DFT results

Formula	Symmetry	Method	Volume [Å³/atom]	expt.
hexagonal AuAl	P6<sub>3</sub>/mcm, hexagonal	r2SCAN+SOC	19	-
orthorhombic ScRhAs	Pnma, orthorhombic	r2SCAN	16	-
tetragonal U<sub>4</sub>Sb<sub>4</sub>Bi<sub>3</sub>As	I-42m, tetragonal	PBEsol	26	-
CaMgGe	Pnma	PBEsol	23	-
monoclinic Li<sub>2</sub>Al<sub>2</sub>Se<sub>3</sub>S	C2, monoclinic	HSE06	22	-
ScAgTiSe4	Imma	PET-OMAD-S (machine-learned potential)	23	-
cubic RaF<sub>2</sub>	Fm-3m, cubic	r2SCAN	22	volume = 21.52 Å³/atom (diffraction)
monoclinic LaY<sub>5</sub>As<sub>6</sub>	C2/m, monoclinic	r2SCAN	26	-
triclinic Al<sub>2</sub>Si<sub>2</sub>S<sub>3</sub>O<sub>3</sub>	P1, triclinic	r2SCAN+D4	14	-
rhombohedral Nb<sub>2</sub>CSe<sub>2</sub>	R-3m, rhombohedral	rev-vdW-DF2	18	-
tetragonal B<sub>4</sub>P<sub>3</sub>As	I-42m, tetragonal	PET-OMat-S (machine-learned potential)	12	-
tetragonal TiBi	P4/nmm, tetragonal	r2SCAN+D3(BJ)	24	-
cubic HfPdAgAl	F-43m, cubic	MS-PBEl	17	-
orthorhombic GaAl<sub>7</sub>Sb<sub>7</sub>As	Pmm2, orthorhombic	SevenNet-l3i5 (machine-learned potential)	29	-
orthorhombic Ca<sub>4</sub>H<sub>2</sub>F<sub>2</sub>BrCl<sub>3</sub>	Fmm2, orthorhombic	rVV10	18	-
TiPd	P4/mmm	MACE-MPA-0 (machine-learned potential)	16	TiPd (Pm-3m): volume = 16.08 Å³/atom (diffraction)